| Formula | Symmetry | System | experiment | Theory | Remark | Result |
|---|---|---|---|---|---|---|
| orthorhombic NbMoN2 | Pmm2, no. 25 | antimony-on-molybdenum substitution, doped with 12.5% antimony | - | PBEsol | - | a-axis lattice constant 2.872 Å; lattice parameter b 2.912 Å; c-axis lattice parameter 5.033 Å; ⟨d⟩ from the doped site to its 6 NNs 2.354 Å; change in average atomic volume 2.558 % |
| tetragonal Li2GaAlTe4 | I-4, no. 82 | neutral antisite aluminum on the gallium sublattice, supercell size: 32 atoms, reference: pure elements | - | AM05 | doubtful: it includes the strain energy of another functional's geometry | ΔE_f -0.25 eV |
| monoclinic AlInN2 | Cm, no. 8 | - | - | PBE | - | a-axis lattice constant 12.23 Å; lattice parameter b 3.332 Å; c-axis lattice parameter 5.822 Å; density ρ 5.372 g/cm^3; mean NN distance 1.974 Å; β (conventional cell) 117.7 degrees |
| trigonal In2GaAlO4 | P-3m1, no. 164 | neutral gallium vacancy, calculated in a cell of 32 atoms | - | PBEsol | - | mean outward NN displacement Δr around the defect 0.144 Å; maximum host-atom displacement Δr_max 0.146 Å |
| ZrTa2Si6 | C222 | neutral Zr vacancy, 36-atom cell | - | SCAN | - | DOS within ~0.4 eV of E_F 0.272 states/eV per atom |
| monoclinic KO3Cl | P21/m | (010) surface, 11.2 Å film | - | optB86b-vdW | - | E_vac − E_CBM 1.75 eV |
| trigonal Ti2HfCN2 | P3m1, no. 156 | niobium-on-hafnium substitution, 1/4 substitution | - | PET-MAD-S 1.6 (machine-learned potential) | - | ΔE_sub 1.09 eV |
| delafossite AgCrO2 | R-3m | (10-10) surface, 5.2 Å film | - | optB88-vdW | not the ground state | highest spin magnetic moment among all atomic sites 3.432 Bohr magnetons |
| Ga2AlP2Sb | - | slab cut parallel to the (11-20) plane, ≈8-Å-thick layer with the outermost Sb substituted by Bi, indices in the ordered crystal's lattice basis | - | RPBE | - | E_vac − E_CBM 3.83 eV |
| ScSb3SeTe5 | Cm | sheet, 1 layer | - | PBE+D3(BJ) | - | mean NN distance 2.861 Å; vertical height h between the lowest and highest atoms 7.533 Å; a-axis lattice constant 4.089 Å; lattice parameter b 14.19 Å |
| cubic YRh3C | Pm-3m, no. 221 | neutral yttrium vacancy, supercell size: 40 atoms, reference: pure elements | - | vdW-DF-cx | doubtful: it includes the strain energy of another functional's geometry | ΔE_f 5.03 eV |
| tetragonal NbMoRu2 | P4/mmm, no. 123 | vanadium-on-niobium substitution, 1/8 substitution | - | PBE | - | DOS within ~0.4 eV of E_F 1.063 states/eV per atom |
| monoclinic BaSrIn2O5 | Cc, no. 9 | neutral indium vacancy (4-fold site), supercell size: 36 atoms, reference: pure elements | - | SevenNet-l3i5 (machine-learned potential) | - | ΔE_f 6.43 eV |
| tetragonal MnFe | P4/mmm, no. 123 | - | - | PBEsol | doubtful | E_form 0.00 eV per atom |
| zinc-blende ZnS | F-43m | - | bulk modulus = 77.1 GPa | SevenNet-0 (machine-learned potential) | - | bulk elastic modulus 71 GPa |
| CaF2-type NiSi2 | - | (110) facet, film 15.2 angstroms in thickness | - | revPBE | doubtful: it includes the strain energy of another functional's geometry | surface formation energy 0.97 J/m2 |
| Ga3AlP3As | R3m | (11-20) surface, 5.8 Å film | - | SCAN | - | calculated bandgap energy 0.54 eV |
| orthorhombic InVO3 | Pnma, no. 62 | (001) facet, film 10.4 angstroms in thickness | - | r²SCAN | doubtful: it includes the strain energy of another functional's geometry | surface formation energy 1.31 J/m2 |
| rhombohedral SnSb2Se2Te2 | R3m, no. 160 | 2D slab, 2 layers thick | - | r²SCAN+rVV10 | doubtful | E_vac − E_VBM 5.18 eV |
| cubic Al3InN4 | Pm-3m, no. 221 | carbon-on-nitrogen substitution (next to 6 Al), doped with 12.5% carbon | - | revPBE | doubtful: the moment doesn't fit the electron count, so bands are partly filled on this k-mesh | total magnetization of the cell 0.727 Bohr magnetons; highest spin magnetic moment among all atomic sites 0.083 Bohr magnetons |
| monoclinic SiGe3O8 | C2, no. 5 | - | - | PBEsol | - | E_form -1.99 eV per atom |
| trigonal HfSTe | P3m1, no. 156 | - | - | PBE+D3(BJ) | - | E_form -1.24 eV per atom |
| triclinic RbAuI2Br | P-1, no. 2 | - | - | MS2 | - | hole effective mass (harmonic mean over directions) 0.163 m₀ |
| Fe2CoNiB2 | Fmm2 | - | - | PET-OMat-S (machine-learned potential) | - | lowest Γ-point phonon frequency excluding acoustic modes (imaginary reported as negative) 117.5 1/cm |